crystal; space group; case; experiment; functional; remark; result
Sn2Si3CGe4; R3m; -1.5% biaxial strain in the (0001) plane; -; GFN1-xTB (tight binding); -; "strain energy E_s 4.455 meV/atom; avg. in-plane stress (+ = tension) -2.315 GPa"
zinc-blende zirconium monocarbide; -; -; ZrC (Fm-3m): volume 12.98 Å³/atom (298 K, diffraction); r2SCAN+rVV10; -; mean atomic volume 16 A^3/atom
Na2CsScF6; No. 87; -; -; PET-MAD-S 1.6+D3(BJ) (machine-learned potential); without LO-TO splitting; highest-frequency Γ mode without LO–TO splitting 554 cm-1
MoTaS3Se; No. 187; -; -; PBE+D3(BJ); doubtful: the average over energy may be far from the value at the Fermi level itself, and can even change the other way; DOS within ~0.4 eV of E_F 0.337 states/eV per atom
ordered Sn0.5Ge0.5Se; No. 123; -; -; r²SCAN; -; E_f -0.2 eV/atom
ZrS2; -; sheet, on the lattice of SnS2; -; GGA-PBEsol; -; electron affinity χ 5.3 eV
Y3NTe3; P-62m; -; -; r²SCAN; doubtful: it includes the strain energy of another functional's geometry; E_f -1.6 eV/atom
ZrWO5; No. 25; -; -; r²SCAN; -; calculated VBM–CBM gap 1.6 eV
Pb4Sn3Se7; R-3m; -2% biaxial strain in the (0001) plane; -; LDA; -; (0001) out-of-plane strain 2.338 %
AlBN2; No. 160; -1% biaxial strain in the (0001) plane; -; PET-MAD-S 1.6 (machine-learned potential); -; min. optical phonon freq. at Γ (imag. as negative) 317.8 cm-1
Cu3AsS4; No. 31; -; volume 18.46 Å³/atom (diffraction); PET-OMat-S (machine-learned potential); -; mean atomic volume 19 A^3/atom
La2WO6; No. 19; -; -; r²SCAN; -; "cell parameter a 5.475 Å; lattice parameter b 9.424 Å; length of lattice vector c 10.38 Å; theoretical density 6.920 g/cm3; ⟨d_NN⟩ 2.031 Å; shortest La–neighbor distance in the first coordination shell 2.356 Å"